Calculated properties

## tetragonal CuPt in No. 129
TM results
formation energy: -0.09 eV/atom

## tetragonal LiSc2AuO2Te2 in No. 115
DFT-r2SCAN results
formation energy: -2.00 eV/atom

## Ca4Mg in I4/m
PET-OMAD-S (machine-learned potential) results
formation energy: -0.02 eV/atom

## NaKF2 in R-3m
DFT-r2SCAN results
formation energy: -2.93 eV/atom

## tetragonal InAl4Sb5 in No. 82
DFT-PBEsol results
formation energy: -0.11 eV/atom

## monoclinic Na2YBiO4 in No. 10
DFT (LDA) results
formation energy: -2.24 eV/atom

## hexagonal ScAgSn in No. 187
vdW-DF3-opt1 results
formation energy: -0.47 eV/atom

## monoclinic Nb3SeS8 in No. 12
r2SCAN+D3(BJ) results
formation energy: -0.84 eV/atom

## SrMgIrGa in R3m
DFT-r2SCAN results
formation energy: -0.44 eV/atom

## monoclinic BiSb3Te6 in No. 8
PET-OMAD-S+D3(BJ) (machine-learned potential) results
formation energy: -0.13 eV/atom

## trigonal Cu2In3 in No. 164
N12 results
formation energy: 0.06 eV/atom

## Pt3CdAg in P2/m
DFT (LDA) results
formation energy: -0.13 eV/atom

## orthorhombic HfZr3CN2 in No. 44
MACE-MPA-0 (machine-learned potential) results
formation energy: -1.34 eV/atom

## TaRhPt in P63/mmc
vdW-DF-cx results
formation energy: -0.57 eV/atom

## orthorhombic Ti2CoRuPt2Al2 in No. 21
rSCAN results
remark: doubtful: it includes the strain energy of another functional's geometry
formation energy: -0.90 eV/atom

## orthorhombic Fe3MnCo2 in No. 65
PET-OMat-S (machine-learned potential) results
formation energy: 0.04 eV/atom

## monoclinic InGa6As4Sb3 in No. 8
DFT-r2SCAN results
formation energy: -0.32 eV/atom

## trigonal Li2TeBr6 in No. 162
rVV10 results
formation energy: -1.18 eV/atom

## BeCdZnS3 in Cm
DFT-PBEsol results
formation energy: -0.83 eV/atom

## orthorhombic Tl4InP3S3 in No. 25
rSCAN results
remark: doubtful: it includes the strain energy of another functional's geometry
formation energy: -0.07 eV/atom

## BaMg2AgSi in I4mm
PET-OMAD-S (machine-learned potential) results
formation energy: -0.28 eV/atom

## trigonal BaSrCa2O2Te2 in No. 156
DFT-r2SCAN results
formation energy: -2.28 eV/atom

## NbPd6Sb in P4/mmm
PET-OMAD-S (machine-learned potential) results
formation energy: -0.40 eV/atom

## tetragonal CaPdRhP2 in No. 119
DFT-HSE06 results
formation energy: -1.01 eV/atom

## rhombohedral ZnAlAsS in No. 160
DFT-r2SCAN results
formation energy: -0.81 eV/atom

## rhombohedral Li3TaSSe3 in No. 160
DFT-HSE06 results
formation energy: -1.20 eV/atom

## monoclinic Ta4CN3 in No. 10
DFT (LDA) results
remark: doubtful: it includes the strain energy of another functional's geometry
formation energy: -1.28 eV/atom

## LiN3 in R-3m
DFT (LDA) results
formation energy: -0.39 eV/atom
experimental value: LiN3 (C2/m): formation enthalpy = 10.79 kJ/mol, or 0.02797 eV/atom (thermochemical measurement)

## tetragonal CaMg2Cd2 in No. 139
DFT-HSE06 results
formation energy: -0.17 eV/atom

## tetragonal LaSb2O4I in No. 123
DFT-HSE06 results
remark: doubtful: it includes the strain energy of another functional's geometry
formation energy: -1.93 eV/atom

## rhombohedral BaBiO3 in No. 146
DFT-PBEsol results
formation energy: -1.82 eV/atom

## tetragonal KHg2GaSe4 in No. 82
MACE-MPA-0 (machine-learned potential) results
formation energy: -0.49 eV/atom